Calculated properties

Formula, Space group, Case, Method, Remark, Result, measured
Cu2MnSiSe4, I-42m, +1.6% biaxial strain in the (001) plane, SevenNet-0 (machine-learned potential), -, volume 22.3 Å³/atom, -
Ba4Se3Te, I4/mmm, -, r²SCAN+D3(BJ), -, formation energy -2.32 eV/atom, -
Ag2ScGe, "P4/mmm, no. 123", -, MS0, -, formation energy -0.33 eV/atom, -
BaIrCuZn, "R3m, no. 160", -, DFT-r2SCAN, -, bulk modulus 70 GPa, -
Al3P2As, "I-4m2, no. 119", +1.5% biaxial strain parallel to (001), DFT-r2SCAN, -, lattice constant a 3.976 Å; lattice constant c 16.37 Å; density 2.796 g/cm³; mean distance to the nearest neighbour 2.402 Å; shortest distance from Al to its first shell of neighbours 2.392 Å; longest distance from Al to its first shell of neighbours 2.448 Å, -
AgSnSb, "F-43m, no. 216", -, r²SCAN+rVV10, -, volume 25.9 Å³/atom, -
LaFeGa5, P4/mmm, on the lattice of ScFeGa5, DFT-r2SCAN, without LO-TO splitting, highest zone-center phonon 319 cm-1, -
Si3GeO8, "Pmmm, no. 47", -, DFT-r2SCAN, -, lattice constant a 2.719 Å; lattice constant b 5.989 Å; lattice constant c 6.018 Å; density 4.827 g/cm³; mean distance to the nearest neighbour 1.780 Å, -
TaW3Mo4, "Pmmm, no. 47", "(100)-plane biaxial strain: +1.5%, cell clamped out of plane", PET-OMat-S (machine-learned potential), -, "energy relative to the unstrained cell 13.58 meV/atom; mean in-plane stress, positive in tension 8.638 GPa", -
ScZrNi4Ga2, P-6m2, -, DFT (LDA), -, density of states within about 0.2 eV of the Fermi level 0.700 states/eV per atom, -
K3Ag3P2, R-3m, -, r²SCAN+D4, -, volume 26.0 Å³/atom, -
rock-salt InN, "Fm-3m, no. 225", +4.5% [110]/[001] shear strain, DFT-HSE06, -, calculated band gap 0.91 eV, unstrained InN (P63mc): band gap = 0.7 eV (photoluminescence)
Tl4SbAsBi2, "I-4, no. 82", -, DFT-r2SCAN, without LO-TO splitting, highest zone-center phonon 165 cm-1, -
GaAl2N3, "I-4m2, no. 119", -, MS2, -, calculated band gap 3.47 eV, "GaAl2N3 (alloy, P63mc): band gap = 4.87 eV (film, optical transmittance and reflectance)"
Zn5S2SeTe2, I-4m2, -, Stillinger-Weber (force field), -, bulk modulus 86 GPa, -
Sr2AuP, "Fm-3m, no. 225", -, TM, -, volume 25.9 Å³/atom, -
TiF, R-3m, at 3 GPa, r²SCAN+D3(BJ), -, volume 12.4 Å³/atom, -
AsS, "C2/m, no. 12", -, r²SCAN+D3(BJ), doubtful: it relaxed to a cell whose proportions differ from the given one's by over 8%, volume 24.3 Å³/atom, "AsS (P21/c): volume = 24.91 Å³/atom (293 K, diffraction)"
Cu2TlBSe4, "I-4, no. 82", -, DFT-HSE06, -, electron effective mass 0.11 m_e, -
Ca3NSb, Pm-3m, at 3 GPa, DFT-PBEsol, -, lowest optical phonon at the zone centre (negative if imaginary) 116.6 cm⁻¹; mean lattice thermal conductivity at 300 K 7.677 W/(m K); mean lattice thermal conductivity at 300 K with a single isotope of each element 7.851 W/(m K), -
Cs2TiF4Cl2, "C2/m, no. 12", under an applied pressure of 1 GPa, DFT-PBEsol, without LO-TO splitting, highest zone-center phonon 582 cm-1, -
InGa4PAs4, R3m, at 2 GPa, DFT-PBEsol, -, volume 22.6 Å³/atom, -
YbCu2Si2, I4/mmm, -, DFT-PBEsol, -, volume 15.4 Å³/atom, -
LuNi2Si2, "I4/mmm, no. 139", -, DFT-r2SCAN, -, volume 14.3 Å³/atom, -